B1 zirconium(III) nitride (+1.6% biaxial strain parallel to (110)) was studied in DFT-LDA, where its density of states within about 0.2 eV of the Fermi level equals 0.323 states/eV per atom, its mean Fermi velocity equals 10.22 10⁵ m/s, its energy relative to the unstrained cell equals 8.991 meV/atom and its mean in-plane stress, positive in tension equals 7.953 GPa.
Within DFT-LDA, S<sub>6</sub>Sn<sub>2</sub>Te (#162) is found to have a formation energy of -0.33 eV/atom.
Within MACE-MPA-0+D3(BJ) (machine-learned potential), In<sub>2</sub>S<sub>4</sub>Te (#12) (-1.5% biaxial strain parallel to (001)) (remark: without LO-TO splitting) is found to have a highest zone-center phonon of 340 cm-1.
CVZr (#12) was studied in r²SCAN, where its formation energy equals -0.61 eV/atom.
As<sub>3</sub>In<sub>6</sub>PSb<sub>2</sub> (#156) was studied in PET-OMat-S (machine-learned potential), where its bulk modulus equals 43 GPa.
Within rVV10, AsMg<sub>2</sub>Sb<sub>3</sub> (#5) is found to have a calculated smallest direct gap of 0.695 eV.
AuMoNiTi (#99) was studied in RPA@r²SCAN, where its formation energy equals -0.15 eV/atom.
BiCuO<sub>2</sub> (#194) was studied in GGA-PBEsol (remark: doubtful: the gap is so narrow that the bands may be inverted), where its hole mass (harmonic mean over directions) equals 1.550 m_e.
Within HSE, CaGe<sub>2</sub>O<sub>5</sub> (#2) ((100) in-plane biaxial strain of +2%, no out-of-plane cell relaxation) is found to have a calculated band gap of 4.15 eV.
InLaSc<sub>2</sub> (#123) was studied in GGA-PBEsol, where its formation energy equals -0.25 eV/atom.
In<sub>3</sub>Ru<sub>2</sub>Ti<sub>3</sub> (#189) was studied in HSE, where its formation energy equals -0.44 eV/atom.
Within r²SCAN+SOC, MoNTi (#129) is found to have a formation energy of -1.19 eV/atom.
Within r²SCAN, Pb4SnS3Se2 (Imm2) (-1% biaxial strain in the (100) plane) is found to have a lattice constant a of 4.288 Å, a lattice constant b of 5.977 Å, a lattice constant c of 21.10 Å, a density of 7.377 g/cm³, a mean distance to the nearest neighbour of 2.966 Å and a shortest distance from Se to its first shell of neighbours of 2.989 Å.
Within PET-OMat-S (machine-learned potential), HgMg<sub>3</sub>S<sub>6</sub>Zn<sub>2</sub> (#156) (remark: without LO-TO splitting) is found to have a highest zone-center phonon of 387 cm-1.
Within r²SCAN, V2GaC (R-3m) is found to have a density of 6.398 g/cm³, a mean distance to the nearest neighbour of 2.185 Å, a lattice constant a of 2.921 Å, a lattice constant c of 19.35 Å and a shortest distance from Ga to another atom of 2.724 Å. As measured, V2GaC (P63/mmc) has a density of 6.39 g/cm³ (theoretical density from lattice parameters).
Ga3AlBAs5 (Imm2) was studied in vdW-DF-cx, where its volume equals 21.5 Å³/atom.
Within SevenNet-l3i5+D3(BJ) (machine-learned potential), Ba<sub>2</sub>Cl<sub>2</sub>FH (#115) is found to have a shear modulus (Hill average) of 16.54 GPa, a Young's modulus (Hill average) of 43.51 GPa, an elastic constant C11 of 67.06 GPa, an elastic constant C12 of 23.65 GPa, an elastic constant C13 of 30.16 GPa and an elastic constant C33 of 51.61 GPa.
Y2C3N6 (C2/m) (+2.4% biaxial strain in the (001) plane) was studied in r²SCAN, where its static dielectric constant equals 11.2.
Hf<sub>2</sub>RuZr (#99) was studied in DFT-LDA, where its formation energy equals -0.31 eV/atom.
Within r²SCAN, Ba2SiGeO6 (P21) is found to have a hole mass (harmonic mean over directions) of 4.790 m_e, a highest zone-centre vibration of the computed cell of 1004 cm⁻¹ and an energy of mixing from BaSiO3 and BaGeO3 in the P212121 structure of 3.534 meV/atom.
hexagonal tungsten monocarbide (under uniaxial strain of +1.6% in the [0001] direction) was studied in SevenNet-0 (machine-learned potential), where its lowest optical phonon at the zone centre (negative if imaginary) equals 384.4 cm⁻¹.
Within r²SCAN, Pd<sub>2</sub>PtV (#123) (-1.6% biaxial strain parallel to (100)) (remark: without LO-TO splitting) is found to have a highest zone-center phonon of 223 cm-1.
Within DFT-LDA, montroydite (HgO) (Pnma) (+2% biaxial strain in the (001) plane) is found to have a volume of 15.6 Å³/atom. Experiment gives unstrained HgO (Pnma) a volume of 16.07 Å³/atom (diffraction).
Ba2TaSnO6 (P4/mmm) (+1.5% uniaxial strain along [110], other dimensions held) was studied in MACE-MPA-0 (machine-learned potential), where its energy relative to the unstrained cell equals 2.200 meV/atom and its uniaxial stress, positive in tension equals 3.084 GPa.